compound & space group & case & functional & remark & result & experiment \\
\hline
rhombohedral GeSiCSn & R3m & (11$\bar{2}$0)-oriented surface, thickness t = 3.8 Å & DFT-PBE & - & surface energy 0.78 J/m² & - \\
monoclinic ordered CdS$_{0.75}$Se$_{0.25}$ & Cm & (010)-oriented surface, thickness t = 4.2 Å & PET-MAD-S 1.6+D3(BJ) (machine-learned potential) & - & surface energy 0.46 J/m² & - \\
tetragonal VAl & P4/mmm & (110)-oriented surface, thickness t = 7.6 Å & PET-MAD-S 1.6 (machine-learned potential) & - & surface energy 1.92 J/m² & - \\
α-MoB$_{2}$ & P6/mmm & - & DFT-r2SCAN & - & density of states within about 0.2 eV of the Fermi level 0.475 states/eV per atom; mean Fermi velocity 6.708 10⁵ m/s & - \\
tetragonal Mg$_{3}$MnTe$_{4}$ & P$\bar{4}$m2 & neutral V$_\text{Mn}$ center, 32-atom supercell, elemental reference states & PET-OMat-S (machine-learned potential) & - & formation energy 1.36 eV & - \\
orthorhombic NbVO$_{5}$ & Pmn2$_{1}$ & - & DFT-PBE & - & calculated band gap 1.81 eV & - \\
orthorhombic CsRbNa$_{4}$B$_{2}$O$_{6}$ & Pmm2 & - & MACE-MPA-0 (machine-learned potential) & - & transverse speed of sound in a polycrystal 2.398 km/s; elastic Debye temperature 325.4 K & - \\
orthorhombic RuIr$_{3}$O$_{8}$ & Cmmm & neutral V$_\text{O}$ center (site 2 of 3), 24-atom supercell, elemental reference states & SCAN & doubtful: it includes the strain energy of another functional's geometry & formation energy 4.13 eV & - \\
hcp Al & - & (10$\bar{1}$0)-oriented surface, thickness t = 9.8 Å & DFT-r2SCAN & doubtful: it includes the strain energy of another functional's geometry & surface energy 0.90 J/m² & Al (fcc, Fm-3m): mean surface energy 1.169 J/m² (polycrystal, ultrasonic measurement) \\
trigonal InAlPSb & P3m1 & (11$\bar{2}$0)-oriented surface, thickness t = 6.4 Å & PET-OMat-S (machine-learned potential) & - & surface energy 0.32 J/m² & - \\
orthorhombic TiNiSi & - & (001)-oriented surface, thickness t = 10.4 Å & DFT (LDA) & - & work function 4.01 eV & - \\
trigonal CuInSSe & P3m1 & - & DFT-PBE & - & calculated band gap 0.00 eV & CuInSSe (alloy, I-42d): band gap 1.2 eV \\
CdCl2-type CdBr$_{2}$ & - & - & PET-MAD-S 1.6+D3(BJ) (machine-learned potential) & - & volume 28.7 Å³ per atom & - \\
gamma-TiCu & P4/nmm & (101)-oriented surface, thickness t = 13.8 Å & DFT-r2SCAN & - & density of states within about 0.2 eV of the Fermi level 0.711 states/eV per atom & - \\
GaS & R-3m & sheet, 1 layer & DFT (LDA) & - & ionization potential 6.28 eV & GaS (P63/mmc): ionisation energy 6.5 eV \\
TaMoS2Se2 & P-6m2 & neutral S vacancy, 24-atom cell & PBE+D3(BJ) & - & density of states within about 0.4 eV of the Fermi level 0.525 states/eV per atom & - \\